{"compound": "MnZn₃", "space_group": "Pm3̄m, No. 221", "method": "PET-OMat-S (machine-learned potential)", "remark": "not the ground state", "volume [Å³/atom]": 12.9, "experiment": "volume 14.38 Å³/atom (diffraction)"}
{"compound": "CuTe2I", "space_group": "P21/c", "system": "+4.5% shear strain between [001] and [010]", "method": "DFT-HSE06", "calculated band gap [eV]": 1.45, "experiment": "unstrained CuTe2I (P21/c): optical gap 1.2 eV (single crystal, 298 K, spectral reflectance)"}
{"compound": "Hf₃S₅Se₃Zr", "space_group": "Pm, No. 6", "system": "+3% [100] uniaxial strain", "method": "GLLB-SC", "hole mass (harmonic mean over directions) [m_e]": 0.357}
{"compound": "GeN₄Si₂", "space_group": "Cc, No. 9", "system": "under biaxial strain of -0.5% in the (010) plane", "method": "HSE06@PBE", "calculated smallest direct gap [eV]": 4.774}
{"compound": "C₂SiTa", "space_group": "P3m1, No. 156", "method": "DFT-PBE", "volume [Å³/atom]": 12.5}
{"compound": "Ge₅Si", "space_group": "P3̄m1, No. 164", "system": "under biaxial strain of -1% in the (0001) plane", "method": "DFT (LDA)", "remark": "doubtful: differences from other cells or methods may come from unequal k-meshes, smearings or other settings", "lowest optical phonon at the zone centre (negative if imaginary) [cm⁻¹]": 42.85}
{"compound": "Y2MoN2O2", "space_group": "P-6m2", "method": "MACE-MPA-0 (machine-learned potential)", "volume [Å³/atom]": 14.5}
{"compound": "Se₆TeW", "space_group": "R3̄, No. 148", "method": "DFT-PBE", "density [g/cm³]": 6.400, "mean distance to the nearest neighbour [Å]": 2.574, "lattice constant a [Å]": 6.970, "lattice constant c [Å]": 14.53, "mean distance from the Se site to its 2 nearest neighbours [Å]": 2.518}
{"compound": "sinoite (N₂OSi₂)", "method": "PBE+D3(BJ)", "calculated smallest direct gap [eV]": 4.934}
{"compound": "Ag₄Cd₂InPd", "space_group": "R3̄m, No. 166", "system": "at a pressure of 6 GPa", "method": "DFT-PBE", "calculated band gap [eV]": 0.00}
{"compound": "BInN₂", "space_group": "P3m1, No. 156", "method": "DFT-PBE", "volume [Å³/atom]": 10.7}
{"compound": "Na₃NbO₈", "space_group": "I4̄2m, No. 121", "system": "+2% biaxial strain in (001), no Poisson relaxation", "method": "PW91", "remark": "doubtful", "hole mass (harmonic mean over directions) [m_e]": 6.589}
{"compound": "AuInSn", "space_group": "Cm, No. 8", "system": "under biaxial strain of +1% in the (001) plane", "method": "DFT (LDA)", "density of states within about 0.2 eV of the Fermi level [states/eV per atom]": 0.328, "energy relative to the unstrained cell [meV/atom]": 1.147, "mean in-plane stress, positive in tension [GPa]": 0.940}
{"compound": "Al₅Co₃Ru₂", "space_group": "P6̄m2, No. 187", "method": "DFT (LDA)", "magnetic moment [μB/atom]": 0.13}
{"compound": "zinc-blende Si₀.₅Ge₀.₅", "method": "DFT-PBE", "calculated smallest direct gap [eV]": 1.307}
{"compound": "ordered CoGe₀.₄Si₀.₆", "space_group": "C2/m, No. 12", "method": "DFT-PBEsol", "shortest distance from Ge to its first shell of neighbours [Å]": 2.334, "longest distance from Ge to its first shell of neighbours [Å]": 2.718}
{"compound": "Bi2Te3", "system": "sheet, +1% biaxial strain in its plane", "method": "HSE03", "ionization potential [eV]": 5.70}
{"compound": "ordered Zr₀.₅Ti₀.₅Si", "space_group": "Pmn2₁, No. 31", "method": "DFT-PBE", "volume [Å³/atom]": 16.4}
{"compound": "O₆PbSn₂Sr", "space_group": "I4̄2m, No. 121", "method": "MACE-MPA-0 (machine-learned potential)", "volume [Å³/atom]": 13.8}
{"compound": "Pb₅SiSn₆", "space_group": "P1, No. 1", "method": "r²SCAN+SOC", "volume [Å³/atom]": 36.5}
{"compound": "CNNbTi", "space_group": "P4/mmm, No. 123", "method": "DFT-PBE", "formation energy [eV/atom]": -1.12}
{"compound": "AlAsBN", "space_group": "P6̄m2, No. 187", "method": "PBE0", "calculated band gap [eV]": 1.63}
{"compound": "SnSi3Ge4", "space_group": "P-4m2", "method": "GFN1-xTB (tight binding)", "energy relative to the I212121 order [meV/atom]": 13.33}
{"compound": "O₄SiZr", "space_group": "Cmmm, No. 65", "method": "GW (G0W0@PBE)", "calculated band gap [eV]": 3.21, "experiment": "O4SiZr (I41/amd): band gap 7.1 eV (estimate from synchrotron-excited luminescence spectra)"}